Simulation summary

[DFT-HSE06] MgPtCuSn (F-43m, No. 216): energy of formation = -0.51 eV per atom
[DFT-PBEsol] AlB2-type calcium disilicide (remark: doubtful): Drude plasma energy (along c) = 3.876 eV, resistivity times mean free path, ρλ (along c) = 23.28 10⁻¹⁶ Ω m²
[GFN1-xTB (tight binding)] Si3Ge2Sn (I-4m2, No. 119), +2.4% uniaxial strain along [001]: energy relative to the unstrained cell = 3.088 meV/atom, uniaxial stress, positive in tension = 1.744 GPa
[DFT-r2SCAN] 8H-ZnS (P63mc), at 6 GPa (remark: without LO-TO splitting): top optical phonon = 371 cm⁻¹ [lab value: ZnS (F-43m) at ambient pressure: highest zone-centre phonon 278 cm⁻¹ (at 16 K, by Raman scattering)]